Calculated properties

BiAsO4 (Cmmm) by MACE-MPA-0 (machine-learned potential) => bulk modulus 160 GPa
AlGa2InO6 (Cm), under biaxial strain of +1.6% in the (001) plane, other dimensions fixed by PBE => energy relative to the unstrained cell 6.157 meV/atom, mean in-plane stress, positive in tension 5.046 GPa
GeSi2N4 (Pm), +3% uniaxial strain along [100] by PBEsol => lattice constant a 7.991 Å, lattice constant b 2.958 Å, lattice constant c 7.743 Å, density 3.906 g/cm³, mean distance to the nearest neighbour 1.761 Å, shortest distance from Ge to its first shell of neighbours 1.801 Å
Zn2MgO3 (P3m1), P3m1-ordered, unlike-pair fraction 33% by PBE0@PBE => theoretical smallest direct gap 3.845 eV [expt.: Zn2MgO3 (alloy, P63mc): band gap = 3.99 eV (film, optical transmission)]
CdMg3S3Se (P3m1) by PBEsol => bulk modulus 56 GPa
NiCoPt2Si4 (Pm) by PBEsol (remark: doubtful: it includes the strain energy of another functional's geometry) => formation energy -0.7 eV/atom
PbGe (F-43m) by rSCAN => volume 32 Å³/atom
MgAgCoSb (Pmn21) by PBE => density of states within about 0.2 eV of the Fermi level 0.570 states/eV per atom, spin polarisation near the Fermi level -15.07 %, largest spin moment on one atom 0.267 μB
InGe2SbTe5 (P3m1) by r²SCAN+rVV10 => density 6.380 g/cm³, mean distance to the nearest neighbour 2.946 Å, lattice constant a 4.243 Å, lattice constant c 17.03 Å, mean distance from the In site to its 6 nearest neighbours 3.006 Å [expt.: InGe2SbTe5 (trigonal, P-3m1): density = 6.4356 g/cm³ (X-ray density from lattice parameters)]
rock-salt calcium monoselenide (Fm-3m) by PBEsol => volume 25 Å³/atom
1T-stannic selenide, (0001) in-plane biaxial strain of -1.5% by HSE06@PBE => theoretical band gap 1.0 eV [expt.: unstrained SnSe2 (CdI2 type, P-3m1): band gap = 1.03 eV (single crystal, 77 K, indirect, forbidden transitions, phonon energy ignored, optical absorption edge)]
La2ScAlO6 (P4/mmm), at 2.5 GPa by r2SCAN => lowest optical phonon at the zone centre (negative if imaginary) -92.79 cm⁻¹